Computed values

Ce2RhIr3Si4 [P-4m2] by DFT (r2SCAN) → calculated bandgap energy 0.00 eV
HgH$_{2}$S [C2/m] by hybrid DFT (HSE06) → calculated bandgap energy 1.58 eV
Ba$_{3}$Gd$_{4}$O$_{9}$ [R32] by hybrid DFT (HSE06) → calculated bandgap energy 4.60 eV
ZnPuCl6 [P-31m] by r2SCAN+rVV10 → calculated bandgap energy 1.11 eV
Fr$_{2}$CoF$_{5}$ [Pmmm] by hybrid DFT (HSE06) → calculated bandgap energy 4.07 eV
Hf$_{2}$Ti$_{4}$N$_{3}$S$_{3}$ [C2/c] by hybrid DFT (HSE06) → calculated bandgap energy 0.00 eV
MnGe5Cl12 [C2/m] by hybrid DFT (HSE06) → calculated bandgap energy 3.49 eV
C$_{6}$H$_{10}$N$_{18}$O$_{4}$ [P2$_{1}$/c] by hybrid DFT (HSE06) → calculated bandgap energy 3.13 eV
Sm$_{4}$O$_{4}$Se$_{3}$ [Amm2] by hybrid DFT (HSE06) (remark: 4f levels left out) → calculated bandgap energy 2.14 eV; vs measured: optical gap = 1.9 eV (roughly, at an unstated temperature, by diffuse reflectance)
SnAs$_{2}$Se$_{4}$ [Cmcm] by hybrid DFT (HSE06) → calculated bandgap energy 0.27 eV
Sc$_{2}$CoAuC [P4/mmm] by hybrid DFT (HSE06) → calculated bandgap energy 0.00 eV
CsK$_{2}$Sn$_{2}$Br$_{7}$ [Imm2] by hybrid DFT (HSE06) → calculated bandgap energy 2.29 eV
KHgBr [P4/nmm] by hybrid DFT (HSE06) → calculated bandgap energy 0.00 eV
C$_{7}$H$_{10}$F$_{6}$O$_{4}$ [C2/c] by r2SCAN+rVV10 → calculated bandgap energy 6.81 eV
BaCr$_{2}$Nb$_{2}$O$_{11}$ [C2] by hybrid DFT (HSE06) → calculated bandgap energy 2.20 eV
Ba5Ag2N2 [C2/m] by r2SCAN+rVV10 → calculated bandgap energy 0.00 eV
Ba$_{2}$Au$_{5}$Sb$_{3}$ [Ibam] by r2SCAN+rVV10 → calculated bandgap energy 0.00 eV
Ag$_{2}$PdP$_{2}$O$_{7}$ [C2/c] by hybrid DFT (HSE06) → calculated bandgap energy 3.14 eV
ScAsO$_{4}$ [Cmcm] by hybrid DFT (HSE06) → calculated bandgap energy 5.01 eV
RbLi3S2 [C2/m] by hybrid DFT (HSE06) → calculated bandgap energy 4.14 eV
SiICl$_{2}$ [C2/m] by hybrid DFT (HSE06) → calculated bandgap energy 4.55 eV
Li4PdIrO6 [C2] by hybrid DFT (HSE06) → calculated bandgap energy 1.52 eV
ZrIrPdAl [F$\bar{4}$3m] by hybrid DFT (HSE06) → calculated bandgap energy 0.00 eV
MgGeO$_{3}$ [P2$_{1}$/m] by hybrid DFT (HSE06) → calculated bandgap energy 5.09 eV; vs measured: MgGeO3 (Pbca): optical gap = 5.68 eV (polycrystal, 295 K, diffuse reflectance)